Crystal  Symmetry  Case  Method  Remark  Result  expt.
La2TaNbO8  P2, no. 3  -  HSE06  -  lattice constant a 5.299 Å; lattice constant b 5.711 Å; lattice constant c 5.467 Å; density 6.865 g/cm³; mean distance to the nearest neighbour 1.993 Å; β of the conventional cell 96.44 °  -
Ba2Cu6In  P-3m1, no. 164  -  HSE06  -  energy of formation 0.03 eV per atom  -
Ba3PtPd8  R-3m, no. 166  -  HSE06  -  density of states within about 0.4 eV of the Fermi level 0.482 states/eV per atom  -
C2H4N4  P21/c  -  r²SCAN+D3(BJ)  -  calculated smallest direct gap 5.253 eV  -
YScZn6  P4/mmm, no. 123  -  PET-MAD-S 1.6 (machine-learned potential)  -  volume 17.7 Å³ per atom  -
Cr2Co5Ni  I4/mmm, no. 139  -  r2SCAN  -  lattice constant a 4.936 Å; lattice constant c 7.475 Å; density 8.341 g/cm³; mean distance to the nearest neighbour 2.468 Å  -
CH3N3O2S  P-1  at 0.5 GPa  r²SCAN+D3(BJ)  -  lattice constant a 5.547 Å; lattice constant b 5.855 Å; lattice constant c 7.345 Å; density 1.875 g/cm³; mean distance to the nearest neighbour 1.214 Å; shortest distance from O to its first shell of neighbours 1.434 Å  CH3N3O2S (P-1): a = 5.624, b = 5.95, c = 7.633 Å (single crystal, 120 K, single-crystal X-ray diffraction, on the paper's own axes)
tetragonal BaWO4  -  -  PET-MAD-S 1.6 (machine-learned potential)  -  volume 16.8 Å³ per atom  -
Ti2MoPt  P4/mmm, no. 123  -  PBEsol  doubtful  mean Fermi velocity 3.196 10⁵ m/s  -
CoNi5Si3  I-4m2, no. 119  at the lattice parameters of CoPt5Si3  PBEsol  -  mean distance to the nearest neighbour 2.412 Å; mean distance from the Ni site to its first shell of neighbours 2.633 Å  -
ScTiIr2  P4/mmm, no. 123  -  PET-OMat-S (machine-learned potential)  -  energy of formation -0.94 eV per atom  -
Ir2Cu5  R-3m, no. 166  -  r2SCAN  -  energy of formation 0.06 eV per atom  -
Sn4AtI7  Cm, no. 8  at the lattice parameters of Pb4AtI7  HSE06  -  calculated smallest direct gap 2.325 eV  -
Sc4CdCu2Zn  R-3m, no. 166  -  HSE06  -  calculated band gap 0.00 eV  -
Cd5OTe4  I-4m2, no. 119  under uniaxial strain of -1.2% in the [001] direction  PBEsol  -  hole mass (harmonic mean over directions) 0.751 m_e; energy relative to the unstrained cell 0.329 meV/atom; uniaxial stress, positive in tension -0.290 GPa  -
Ba2Al3InO8  P3  -  OFR2  -  volume 15.7 Å³ per atom  -